DFT results

| Formula | Space group | System | experiment | Functional | Result |
|---|---|---|---|---|---|
| Cd₃Se₂Te | No. 156 | ordered, space group P3m1, 17% unlike pairs | - | bond-order (force field) | energy relative to the P3m1 order with 33% unlike pairs 0.026 meV/atom |
| TaSi2CGe2 | P3m1 | -1.5% biaxial strain in the (0001) plane | - | PBE | strain normal to the (0001) plane 0.798 % |
| cubic SrTiO₃ | No. 221 | biaxial ε∥ = -1.5%, (001) plane | unstrained SrTiO3 (Pm-3m): band gap 3.2 eV (powder, photoelectrochemical photocurrent spectrum) | GW (G₀W₀@PBE) | theoretical band gap 3.22 eV |
| TaVN₂ | No. 25 | - | - | HSE06 | theoretical band gap 0.00 eV |